Computed values

HSE06 hybrid DFT gives the (110) face of orthorhombic lead dichloride (film thickness 3.6 Å) a computed direct band gap of 4.471 eV. When bulk PbCl2 (orthorhombic, Pnma) is measured, the band gap is 4.86 eV (5 K, from n=1 and n=2 excitons, assumed hydrogenic, exciton series). HSE12s predicts that a 2D sheet of CdBr2 (cadmium dibromide) (space group R-3m) (layer count 4) has a computed direct band gap of 4.334 eV and a hole effective mass (harmonic mean over directions) of 1.805 m_0. HISS+SOC gives the (110) face of SrAgBi (space group F-43m) (film thickness 5.0 Å) a computed direct band gap of 0.947 eV. HSE12s predicts that the (001) face of Tl6SePo2 (space group C2/m) (film thickness 8.2 Å) has a computed direct band gap of 0.857 eV. HSE06 hybrid DFT gives the (100) surface of Cd5S2Se3 (space group I-4m2) (6.3 Å film) a computed direct band gap of 2.371 eV. HSE06 hybrid DFT gives the (10-10) face of β-strontium carbodiimide (film thickness 4.6 Å) a computed direct band gap of 3.062 eV. r2SCAN+D3(BJ) gives a sheet of GeP (space group R3m) (1 layer) a computed direct band gap of 2.521 eV. Experimentally, bulk GeP (C2/m) has a band gap of 0.9 eV. r2SCAN meta-GGA predicts that the (010) surface of Cd2Hg2ZnS5 (space group Cm) (4.1 Å film) has a computed direct band gap of 2.089 eV. DFT-LDA predicts that the (11-20) surface of InAl3As2Sb2 (space group R3m) (4.3 Å film) has a computed direct band gap of 1.733 eV. BEEF-vdW predicts that the (010) face of CuCdAlS3 (space group Cm) (film thickness 3.8 Å) has a computed direct band gap of 1.782 eV. DFT (PBEsol) predicts that CoI3 (space group R-3) has a computed direct band gap of 0.730 eV. HSE06+D3 gives LiAlP2S6 (space group C2/c) a computed direct band gap of 3.943 eV. r2SCAN meta-GGA predicts that the (100) face of ordered InAs0.4Sb0.6 (space group Imm2) (film thickness 9.0 Å) has a computed direct band gap of 1.104 eV. Measurements on bulk InAs0.4Sb0.6 (alloy, F-43m) find an optical gap of 0.1 eV (298 K, approximate composition of gap minimum; may be raised by Moss-Burstein shift, optical absorption). PBEsol+D3(BJ) predicts that the (010) face of CdZn2S3 (space group Cc) (film thickness 17.6 Å) has a computed direct band gap of 1.794 eV. DFT (PBEsol) gives the (110) face of BaAs2Te2Se6 (space group P-1) (film thickness 4.3 Å) a computed direct band gap of 1.219 eV. r2SCAN+D3(BJ) predicts that a 2D sheet of HfSn2S4Se2 (space group C2/m) (layer count 3) has a computed direct band gap of 1.104 eV.